First-principles data

When LiNiAl2 (Fm-3m) (at 4 GPa) is calculated with DFT-PBE, the mean atomic volume is 12.3 Å³ per atom. When MoSSe (P-6m2) (-1.6% strain applied along the [1-100] axis) is calculated with PBE+D3(BJ) (remark: without LO-TO splitting), the highest optical phonon frequency at Γ is 459 cm^-1. Experimentally, MoSSe (Janus 2H-type monolayer, P3m1) has a highest zone-centre phonon of 444 cm⁻¹ (monolayer, 10 K, Raman). When CaMg2As2 (P-3m1) (ε_biax = -0.8% in the (0001) plane) is calculated with GW (G0W0 from PBE), the calculated bandgap is 2.13 eV. When C2SiN4 (Cc) (+2.25% shear deformation between [010] and [001]) is calculated with DFT-PBE, the ΔE vs. the undeformed cell is 1.574 meV/atom and the shear stress τ is 2.960 GPa. When ordered Ge0.5Si0.5O2 (F-43m) is calculated with MACE-MPA-0+D3(BJ) (machine-learned potential), the bulk modulus is 130 GPa. We ran DFT-r2SCAN on trigonal tellurium (remark: doubtful: it relaxed to a cell whose proportions differ from the given one's by over 8%) and found that its arithmetic mean of the Voigt and Reuss shear moduli is 11.35 GPa, its VRH Young's modulus is 27.66 GPa, its elastic stiffness constant C11 is 20.70 GPa, its elastic stiffness constant C12 is 5.38 GPa and its elastic stiffness constant C13 is 16.99 GPa. Measurements on it find a shear modulus of 16 GPa (trigonal), a Young's modulus of 41.16 GPa (hexagonal), a C11 of 32.7 GPa (trigonal, single crystal), a C12 of 8.6 GPa (trigonal, single crystal, constant electric field) and a C13 of 25 GPa (single crystal, 295 K, sound velocity). When CoNi3GeSi3 (Pm) (+3% (010) biaxial strain, out-of-plane dimension fixed) is calculated with DFT (LDA), the near-Fermi-level density of states (DOS, window half-width ≈ 0.2 eV) is 0.308 states/eV per atom, the ΔE vs. the undeformed cell is 25.22 meV/atom and the mean in-plane stress σ_∥ (positive = tensile) is 10.73 GPa. When Cd4S2SeTe (P4mm) is calculated with optB86b-vdW, the E_form is -0.46 eV/atom. When WMoCuAl5 (P4/mmm) is calculated with MACE-MPA-0 (machine-learned potential), the mean atomic volume is 14.3 Å³ per atom. When In3GaSe3S (P3m1) (at 2 GPa) is calculated with HSEsol, the calculated smallest direct gap is 1.264 eV. We ran DFT-PBEsol on K2Hg3Te4 (P-43m) (at 1 GPa) and found that its cell length a is 6.956 Å, its D_calc is 5.872 g/cm3, its average distance from each atom to its closest neighbor is 2.981 Å and its ⟨d_NN⟩ (Hg site, 4-fold coordination) is 2.994 Å. When ZrPtS4 (P2/m) (-4.5% biaxial strain in the (100) plane, other dimensions held) is calculated with GW (G0W0 from PBE) (remark: doubtful: the step to a band edge, which was taken from another method's bands, may not hold here), the calculated bandgap is 0.81 eV. We ran DFT-PBEsol on In5Sb3As2 (I-4m2) and found that its mean atomic volume is 32.5 Å³ per atom. We ran PBE+D3(BJ) on SnSeTe (P3m1) and found that its mean atomic volume is 27.1 Å³ per atom. When NbZrTa2O8 (P-4m2) is calculated with DFT-PBE (remark: doubtful), the near-Fermi-level density of states (DOS, window half-width ≈ 0.4 eV) is 0.684 states/eV per atom. When ScInSi2O7 (C2) (ε_biax = +2% in the (010) plane) is calculated with r2SCAN+rVV10 (remark: doubtful), the directionally averaged hole effective mass (harmonic mean) is 2.325 m_0.